1. ScCa2BiO6 (R3, #146): r2SCAN+D3(BJ)-ATM cell volume per atom 13.1 Å³ per atom
2. La5LiS8 (I-4, #82): GGA-PBEsol cell volume per atom 22.5 Å³ per atom
3. Ga5PAs3Sb (R3m, #160): GFN1-xTB (tight binding) cell volume per atom 24.7 Å³ per atom
4. CoPtSi2 (Pmc21, #26): r2SCAN meta-GGA cell volume per atom 13.2 Å³ per atom
5. LaYLuF3Br6 (Cm, #8): r2SCAN+D3(BJ) cell volume per atom 29.3 Å³ per atom
6. ilmenite-type MgGeO3 (R-3), -2% uniaxial strain along [0001]: mBEEF (remark: doubtful: the differences between the cells may be largely numerical noise or rounding) cell volume per atom 9.5 Å³ per atom; vs measured: unstrained MgGeO3 (R-3): volume = 9.67 Å³/atom (diffraction)
7. Ba2VO4 (I4/mmm, #139): r2SCAN+rVV10 cell volume per atom 14.9 Å³ per atom
8. aluminum arsenide: DFT-LDA cell volume per atom 22.5 Å³ per atom; vs measured: volume = 22.67 Å³/atom (diffraction)